DFT results

1. sylvite (KCl): HSE06+D3 ΔE_f -2.25 eV/atom; vs experiment: formation enthalpy -435.9 kJ/mol (sylvite, 298 K)
2. pyrite FeS2 (space group Pa-3): r2SCAN0 ΔE_f -0.42 eV/atom; vs experiment: formation enthalpy -178.2 kJ/mol (pyrite, 298 K)
3. La₃CuGeSe₇ (space group P6₃): r2SCAN+D4 a-axis length 10.733 Å, c-axis length 6.164 Å; vs experiment: a = 10.725 Å (hexagonal)
4. akimotoite (MgSiO₃) (space group R3̄): B3LYP incompressibility 203 GPa; vs experiment: bulk modulus 212 GPa (ilmenite structure, 298 K, adiabatic)
5. CrB-type YSi (space group Cmcm): HSE06+D3 average volume per atom 20.6 Å³ per atom
6. CrB (space group Cmcm): rev-vdW-DF2 net magnetic moment μ 0.00 μB/atom
7. RbPb2Br5 (space group I4/mcm): optB86b-vdW a-axis length 8.423 Å, c-axis length 14.364 Å; vs experiment: a = 8.43, c = 14.5 Å (K3_4)
8. tetragonal TiBe₁₂: optB86b-vdW shear modulus of a randomly oriented polycrystal 135 GPa, E_iso 299 GPa, Poisson's ratio (polycrystalline average) 0.107, elastic modulus C11 353 GPa, elastic modulus C12 0.2 GPa, elastic modulus C13 33.2 GPa; vs experiment: shear modulus 128 GPa (D2b), Young's modulus 282 GPa (D2b), Poisson's ratio 0.099 (D2b)
9. δ′-LiAl3 (space group Pm-3m): r2SCAN meta-GGA energy of cohesion 3.17 eV/atom
10. O'3-NaNiO2 (space group C2/m): GGA-PBEsol elastic modulus C33 197 GPa, elastic modulus C44 64.8 GPa, elastic modulus C66 77.2 GPa
11. cementite (Fe₃C): HSEsol ΔE_f 0.20 eV/atom; vs experiment: formation enthalpy 21 kJ/mol, or 0.0544 eV/atom (298 K)
12. xenotime HoPO₄: RPBE highest zone-center phonon frequency with LO-TO splitting 1119 cm-1
13. orthorhombic SiSe₂: OFR2 a-axis length 6.187 Å, cell parameter along the b axis 9.396 Å, c-axis length 5.869 Å; vs experiment: a = 6.003 Å (quoted from Pearson's Handbook, on the paper's own axes)
14. Cs₂PdSe₈ (space group I4₁/acd), structure from r2SCAN with the rVV10 vdW correction: G₀W₀@r2SCAN, plus r2SCAN's shift by spin-orbit coupling calculated band gap 2.20 eV
15. LaNi (space group Cmcm): GGA-PBEsol a-axis length 3.787 Å, cell parameter along the b axis 10.678 Å, c-axis length 4.286 Å; vs experiment: a = 3.907, b = 10.81, c = 4.396 Å (on the paper's own axes)
16. ulexite (NaCaB₅O₆(OH)₆·5H₂O): rVV10 a-axis length 6.628 Å, cell parameter along the b axis 8.711 Å, c-axis length 12.801 Å, angle between the b and c axes 105.26 degrees, crystallographic angle β 90.68 degrees, γ 108.14 degrees
17. Rb₂Zn₃(SeO₃)₄ (space group P2₁/c): GGA-PBEsol a-axis length 14.154 Å, cell parameter along the b axis 7.005 Å, c-axis length 14.880 Å, crystallographic angle β 94.44 degrees
18. inverse spinel CuFe₂O₄ (space group Imma): r2SCAN meta-GGA net magnetic moment μ 0.14 μB/atom; vs experiment: CuFe2O4 (spinel, Fd-3m): saturation moment per atom 0.186 μB (from saturation magnetisation)
19. α-SnO (space group P4/nmm): BEEF-vdW a-axis length 3.892 Å, c-axis length 5.260 Å; vs experiment: a = 3.81 Å (tP4)
20. Cu (space group Fm3̄m): r2SCAN+D3 average volume per atom 11.2 Å³ per atom; vs experiment: volume 11.81 Å³/atom (diffraction)
21. BaV6O11 (space group P63/mmc): optB88-vdW ΔE_f -2.72 eV/atom
22. BeAlSiO₄(OH) (space group P2₁/c): vdW-DF2 incompressibility 141 GPa; vs experiment: bulk modulus 159 GPa (euclase, single crystal, isothermal, pressure derivative assumed 4, static compression)
23. ZrI3 (space group Pmmn): revTPSS (remark: it relaxed far from the starting structure) ΔE_f -1.01 eV/atom; vs experiment: ZrI3 (phase not stated): formation enthalpy -397.48 kJ/mol (298 K)
24. Zr₅Pb₃ (space group P6₃/mcm): optB88-vdW ΔE_f -0.25 eV/atom; vs experiment: formation enthalpy -404.8 kJ/mol (high-temperature direct synthesis calorimetry)
25. Tl₃AsSe₃ (space group R3m): OFR2 shear modulus of a randomly oriented polycrystal 5.79 GPa, E_iso 16.0 GPa, Poisson's ratio (polycrystalline average) 0.383, elastic modulus C11 29.6 GPa, elastic modulus C12 18.0 GPa, elastic modulus C13 20.1 GPa; vs experiment: C11 33.9 GPa (acoustic velocity)
26. SbSBr (space group Pnma): vdW-DF-cx average volume per atom 26.0 Å³ per atom; vs experiment: volume 26.75 Å³/atom (diffraction)
27. pseudobrookite MgTi₂O₅: optB88-vdW elastic modulus C33 251 GPa, elastic modulus C44 76.3 GPa, elastic modulus C66 51.9 GPa
28. LiEuPSe₄ (space group Ama2): DFT-LDA a-axis length 9.530 Å, cell parameter along the b axis 9.591 Å, c-axis length 7.086 Å; vs experiment: a = 10.559, b = 10.415, c = 6.492 Å (crystal structure refinement, on the paper's own axes)
29. trigonal Li₂ZrF₆: optB88-vdW (remark: without LO-TO splitting) highest optical phonon frequency at Γ 566 cm-1
30. CaZn₂N₂ (space group P3̄m1): revPBE ΔE_f -0.24 eV/atom
31. body-centered orthorhombic BeH₂: PBE0 ΔE_f -0.08 eV/atom; vs experiment: BeH2 (phase not stated): formation enthalpy -0.0656 eV/atom (298 K)
32. L21 Ni₂TaAl: rVV10 ΔE_f -0.45 eV/atom